Ta₂NbRe₂ (No. 139); r2SCAN; density: 16.59 g/cm³; cohesive energy: 7.89 eV/atom; states at Fermi level: 0.256 per eV per atom
Ba₃MgSn₃ (No. 59); r2SCAN; net magnetic moment: 0.00 μB/atom
γ-indium(III) selenide (No. 169); r²SCAN+rVV10; bulk modulus: 28 GPa; vs measured: bulk modulus 28.2 GPa (powder, synchrotron X-ray diffraction to 3 GPa)
(001)-oriented TaPdAg surface (No. 129); r2SCAN; surface energy: 1.08 J/m2
Sc₃Te₄ (No. 65); r²SCAN+rVV10; shear modulus: 35 GPa; Young's modulus: 86 GPa
YThN₂ (No. 166); r²SCAN+rVV10; net magnetic moment: 0.00 μB/atom
tetragonal tungsten disilicide (No. 139), compare: mixture; BEEF-vdW against the same mixture; energy in BEEF-vdW above the mixture of its competing phases: -99 meV per atom
(11-21)-oriented MoFeP surface (No. 189); RPBE; adsorption energy of whole N2 in RPBE: -0.48 eV
Ta3C2 (P-3m1), (01-17) surface; r2SCAN; work function: 4.00 eV
zinc orthotitanate (No. 74), Hᵢ defect; derived from HSE06, and from the study of a defect (r²SCAN, against HSE06's band edges, with one trapped carrier's self-interaction removed), and from the study of a defect (r²SCAN, against HSE06's band edges); formation energy of H⁺ at hydrogen's donor level: 1.71 eV
ordered PbZr₀.₇₅Ti₀.₂₅O₃ (No. 107); HSE06; net magnetic moment: 0.00 μB/atom
TlSbO₂ (No. 9); r²SCAN+rVV10; net magnetic moment: 0.00 μB/atom
potassium metavanadate (No. 57); r2SCAN; electron self-trapping energy: 0.69 eV; depth of the self-trapped electron's level: 1.67 eV; self-trapping energy of an electron on a metal or metalloid: 0.69 eV
(100)-oriented KMgAs surface (No. 129), atoms: as cut; HSE06, as a correction to r²SCAN+rVV10; ionisation energy by HSE06: 4.25 eV; electron affinity by HSE06: 2.23 eV
ScAl3C3 (P63/mmc); r²SCANh; volume: 11.5 Å³/atom; vs measured: volume 11.68 Å³/atom (diffraction)
KIr₂B₂ (No. 139); r2SCAN; net magnetic moment: 0.00 μB/atom
TeSO6 (P-1); r2SCAN; calculated least direct gap: 1.64 eV
Y4TiGe3O14 (R-3m); r2SCAN; shear modulus: 121 GPa; Young's modulus: 306 GPa
(001)-oriented Cs₂BaTa₂O₇ surface (No. 139); r²SCAN+rVV10; ionization energy: 3.29 eV
BiGaSe₃ (No. 40); vdW-DF3-opt2; formation energy: -0.43 eV/atom
BaCdO2 (P3121); r²SCAN+U; net magnetic moment: 0.00 μB/atom
Au5Bi2Sb4 (P-3m1); LDA; shear modulus: 20 GPa; Young's modulus: 55 GPa
Gd₂V₂O₂Se₃ (No. 166); r2SCAN; volume: 18.4 Å³/atom
Co₂RhPt (No. 10); r2SCAN; formation energy: -0.07 eV/atom
(201)-oriented Cs₂Cd₆Te₇ surface (No. 102); r²SCAN+rVV10 (remark: perhaps lowered by a distortion); surface energy: 0.36 J/m2
MnCo7As24 (R-3); r2SCAN; largest atomic moment: 2.46 μB; magnetisation: 0.04 T; size of the spin polarisation at Fermi level: 98 %; lead of parallel spins over the best other order: 6 meV per magnetic atom
Ag₂MgHfO₄ (No. 10), N_{O} defect; the study of a defect (r²SCAN, against HSE06's band edges); defect's formation energy in mid-gap, under the growth that favours it: 4.83 eV
ordered Mg₀.₂₅Zn₀.₇₅Te₀.₂₅S₀.₇₅ (No. 31); HSE06; calculated least direct gap: 3.35 eV; calculated band gap with spin-orbit coupling: 3.24 eV
(110)-oriented YScRu₂ surface (No. 225); r2SCAN; work function: 3.85 eV
(10-11)-oriented Pt₄CuB₂ surface (No. 164); r2SCAN; surface energy: 1.34 J/m2
Cs₂F (No. 115); r²SCAN+rVV10; formation energy: -1.84 eV/atom
boron nitride (No. 160); HSE06; calculated least direct gap: 9.25 eV; density: 3.54 g/cm³; energy above competing phases: 50 meV/atom; vs measured: BN (hexagonal (h-BN), P63/mmc): smallest direct gap 6.45 eV (film, doped, 300 K, photocurrent excitation spectroscopy); BN (zinc blende (c-BN), F-43m): density 3.47 g/cm³